Computed values

Calculations on molybdenum dinitride (P6_3/mmc, hexagonal) (+2.4% [11-20] uniaxial strain) with PET-OMAD-S (machine-learned potential) yield a directionally averaged lattice thermal conductivity κL at 300 K of 90.80 W/mK, a basal-plane (⊥ c) lattice thermal conductivity at T = 300 K of 83.87 W/mK, a c-axis component of the lattice thermal conductivity tensor at 300 K of 104.7 W/mK and a directionally averaged lattice thermal conductivity at 300 K without isotope scattering of 122.3 W/mK.

Calculations on lithium peroxide (P-62m, hexagonal) (+1% [1-100] uniaxial strain) with DFT (r2SCAN) yield a directionally averaged lattice thermal conductivity κL at 300 K of 8.000 W/mK, a basal-plane (⊥ c) lattice thermal conductivity at T = 300 K of 6.967 W/mK, a c-axis component of the lattice thermal conductivity tensor at 300 K of 10.06 W/mK and a directionally averaged lattice thermal conductivity at 300 K without isotope scattering of 8.038 W/mK.

With PET-OMat-S (machine-learned potential), we obtain for tetragonal lanthanum vanadate (I4_1/amd, tetragonal) a directionally averaged lattice thermal conductivity κL at 300 K of 6.328 W/mK, a basal-plane (⊥ c) lattice thermal conductivity at T = 300 K of 5.231 W/mK, a c-axis component of the lattice thermal conductivity tensor at 300 K of 8.521 W/mK and a directionally averaged lattice thermal conductivity at 300 K without isotope scattering of 6.336 W/mK.

With DFT (r2SCAN), we obtain for chalcopyrite zinc silicon nitride (P = 3 GPa) a directionally averaged lattice thermal conductivity κL at 300 K of 60.04 W/mK, a basal-plane (⊥ c) lattice thermal conductivity at T = 300 K of 58.85 W/mK, a c-axis component of the lattice thermal conductivity tensor at 300 K of 62.44 W/mK and a directionally averaged lattice thermal conductivity at 300 K without isotope scattering of 63.45 W/mK.

Calculations on BaCuS3Sc (Cmcm, orthorhombic) with PET-MAD-S 1.6 (machine-learned potential) yield a directionally averaged lattice thermal conductivity κL at 300 K of 3.031 W/mK and a directionally averaged lattice thermal conductivity at 300 K without isotope scattering of 3.050 W/mK.

With PET-MAD-S 1.6 (machine-learned potential), we obtain for As2In3Sb (I-4m2, tetragonal) a directionally averaged lattice thermal conductivity κL at 300 K of 12.30 W/mK, a basal-plane (⊥ c) lattice thermal conductivity at T = 300 K of 13.12 W/mK, a c-axis component of the lattice thermal conductivity tensor at 300 K of 10.66 W/mK and a directionally averaged lattice thermal conductivity at 300 K without isotope scattering of 12.33 W/mK.

With PET-MAD-S 1.6 (machine-learned potential), we obtain for CdO4Zn3 (P3m1, trigonal) a directionally averaged lattice thermal conductivity κL at 300 K of 14.25 W/mK, a basal-plane (⊥ c) lattice thermal conductivity at T = 300 K of 17.13 W/mK, a c-axis component of the lattice thermal conductivity tensor at 300 K of 8.486 W/mK and a directionally averaged lattice thermal conductivity at 300 K without isotope scattering of 15.21 W/mK.

Calculations on magnesium boron nitride (P4/mmm, tetragonal) (-1.2% [110] uniaxial strain) with PET-OMat-S (machine-learned potential) yield a directionally averaged lattice thermal conductivity κL at 300 K of 13.26 W/mK, a basal-plane (⊥ c) lattice thermal conductivity at T = 300 K of 15.21 W/mK, a c-axis component of the lattice thermal conductivity tensor at 300 K of 9.345 W/mK and a directionally averaged lattice thermal conductivity at 300 K without isotope scattering of 13.63 W/mK.

With PET-MAD-S 1.6 (machine-learned potential), we obtain for baddeleyite-type NOTa a directionally averaged lattice thermal conductivity κL at 300 K of 22.20 W/mK and a directionally averaged lattice thermal conductivity at 300 K without isotope scattering of 22.21 W/mK.

Calculations on Mg3O4Zn (Pmmm, orthorhombic) (P = 16 GPa) with PET-MAD-S 1.6 (machine-learned potential) yield a directionally averaged lattice thermal conductivity κL at 300 K of 36.22 W/mK and a directionally averaged lattice thermal conductivity at 300 K without isotope scattering of 38.77 W/mK.

When unstrained NaCoO2 (R-3m) is measured, the thermal conductivity is 37 W/(m K) (in the basal plane, 300 K). With PET-MAD-S 1.6+D3(BJ) (machine-learned potential), we obtain for O3-type sodium cobalt oxide ((0001) biaxial strain, ε = -2%) a directionally averaged lattice thermal conductivity κL at 300 K of 51.19 W/mK, a basal-plane (⊥ c) lattice thermal conductivity at T = 300 K of 67.43 W/mK, a c-axis component of the lattice thermal conductivity tensor at 300 K of 18.70 W/mK and a directionally averaged lattice thermal conductivity at 300 K without isotope scattering of 51.22 W/mK.

Experimentally, Cd2Se3Zn (alloy, P63mc) has a thermal conductivity of 2.449 W/(m K) (295 K, photopyroelectric diffusivity and effusivity). With DFT (r2SCAN), we obtain for Cd2Se3Zn (I-4m2, tetragonal) a directionally averaged lattice thermal conductivity κL at 300 K of 5.572 W/mK, a basal-plane (⊥ c) lattice thermal conductivity at T = 300 K of 6.052 W/mK and a directionally averaged lattice thermal conductivity at 300 K without isotope scattering of 5.701 W/mK.

Calculations on HgMg3Te4 (P-43m, cubic) with DFT (r2SCAN) (remark: doubtful) yield a directionally averaged lattice thermal conductivity κL at 300 K of 2.464 W/mK and a directionally averaged lattice thermal conductivity at 300 K without isotope scattering of 2.512 W/mK.

Experimentally, ZnS (phase not stated) has a thermal conductivity of 0.26 W/(cm K), or 26 W/(m K) (300 K). Experimentally, ZnS (wurtzite, P63mc) has a thermal conductivity of 27 W/(m K) (in the basal plane). Experimentally, ZnS (zincblende, F-43m) has a thermal conductivity of 0.264 W/(cm K) (273 K). With DFT (PBEsol), we obtain for wurtzite ZnS (P63mc) a directionally averaged lattice thermal conductivity κL at 300 K of 41.30 W/mK, a basal-plane (⊥ c) lattice thermal conductivity at T = 300 K of 40.75 W/mK, a c-axis component of the lattice thermal conductivity tensor at 300 K of 42.41 W/mK and a directionally averaged lattice thermal conductivity at 300 K without isotope scattering of 47.07 W/mK.

With DFT (r2SCAN), we obtain for Na2Rb2STe (P4mm, tetragonal) a directionally averaged lattice thermal conductivity κL at 300 K of 1.025 W/mK, a basal-plane (⊥ c) lattice thermal conductivity at T = 300 K of 1.137 W/mK, a c-axis component of the lattice thermal conductivity tensor at 300 K of 0.801 W/mK and a directionally averaged lattice thermal conductivity at 300 K without isotope scattering of 1.029 W/mK.